Simulation summary

At the DFT-HSE06 level, B2 N1 P1 in No. 115 shows a computed energy gap of 1.42 eV.
In experiments on WP (Pnma), the volume is 14.39 Å³/atom (diffraction). According to DFT-PBEsol, tungsten monophosphide (WP) in No. 187 has a mean atomic volume of 14.2 Å³/atom.
At the DFT-r2SCAN level, cubic copper diselenide shows a density of states within about 0.4 eV of the Fermi energy of 0.558 states/eV per atom.
According to LDA (VWN), In2GaP2As in P3m1 has a computed HOMO-LUMO gap of 0.000 eV.
At the DFT-PBEsol level, a (111)-oriented L12 Pd3Sn surface in No. 221 (film thickness 6.9 Å) shows a work function of 4.83 eV.
According to DFT-r2SCAN, a sheet of BN in Fmm2 (2 layers) has an IP of 5.97 eV.
According to DFT (LDA), a vanadium atom occupying a Nb lattice site in Hf1 Nb1 S4 in No. 10 (substituted fraction x = 1/4) has a density of states within about 0.4 eV of the Fermi energy of 0.397 states/eV per atom, a spin polarization around the Fermi energy of 11.51 %, a total spin moment per cell of 0.967 Bohr magnetons and a maximum local spin moment of 0.804 Bohr magnetons.
According to DFT (LDA), neutral As_Ge in As1 Be1 Ge1 P1 in No. 160 (supercell size: 28 atoms) has a density of states within about 0.4 eV of the Fermi energy of 0.130 states/eV per atom.
According to WC, As1 Ga3 Sb2 in No. 44 (remark: doubtful: it includes the strain energy of another functional's geometry) has an E_form of -0.18 eV/atom.
At the DFT-PBE level, the (11-20) surface of HfMoCN in P3m1 (7.4 Å film) (remark: doubtful: it includes the strain energy of another functional's geometry) shows a surface energy γ of 2.66 J m-2.
According to HSE06@PBE, a (001)-oriented scheelite zirconium orthogermanate surface (film thickness 5.3 Å) has a conduction band minimum below the vacuum level of 3.12 eV.
According to DFT-PBEsol, As1 In3 P2 in No. 44 has a lowest optical phonon frequency at Γ (imaginary shown as negative) of 55.88 cm⁻¹.